DFT results

Compound & Space group & measured & Functional & Volume [Å³ per atom] \\
\hline
MoNi3 & #47 & MoNi3 (Pmmn): volume 11.90 Å³/atom (diffraction) & optB88-vdW & 12.0 \\
ScTa5 & #12 & - & DFT-r2SCAN & 18.9 \\